orthorhombic Eu2Mg4AgAu in No. 38 | PBEsol | net magnetization 1.76 μ_B/atom
cubic HfCo2Ga in No. 225 | r²SCAN | net magnetization 0.26 μ_B/atom; vs experiment: saturation moment per atom = 0.15 μB
tetragonal MnFe2Pt in No. 139, on the lattice of MnFe2Ni | OFR2 (remark: doubtful) | net magnetization 0.49 μ_B/atom
Mn3FeAl4 in P4/mmm, +3% biaxial strain in the (110) plane, other dimensions held | PBEsol | net magnetization 0.84 μ_B/atom
monoclinic Cu2MnSiS3Te in No. 8 | optB86b-vdW (remark: not the ground state) | net magnetization 0.63 μ_B/atom
monoclinic Ba3CoO6 in No. 12, on the lattice of Ba3IrO6 | optB86b-vdW | net magnetization 0.30 μ_B/atom
tetragonal TiMnAlGa in No. 139 | LDA | net magnetization 0.63 μ_B/atom
tetragonal Pb2MnO2Cl2 in No. 139 | r²SCAN+rVV10 | net magnetization 0.69 μ_B/atom
triclinic Mn2WCo3Pt3Ni3 in No. 2 | LDA | net magnetization 0.85 μ_B/atom
tetragonal Cs2MnCl5Br in No. 107 | SCAN+rVV10 | net magnetization 0.33 μ_B/atom
monoclinic KLa2RuO6 in No. 12 | LDA (remark: not the ground state) | net magnetization 0.30 μ_B/atom
tetragonal CuAgMnSbS4 in No. 82 | HSE06 | net magnetization 0.50 μ_B/atom
tetragonal Mn4Co3Ni in No. 123 | HSE06 (remark: doubtful: the cell isn't fully relaxed) | net magnetization 2.57 μ_B/atom
monoclinic Ba2CuNiO4 in No. 12 | r²SCAN | net magnetization 0.12 μ_B/atom
L21 FeCo2Ga | rSCAN | net magnetization 1.29 μ_B/atom; vs experiment: saturation moment per atom = 1.26 μB
monoclinic Li2CrOF5 in No. 8, on the lattice of Li2MoOF5 | HSE06 | net magnetization 0.11 μ_B/atom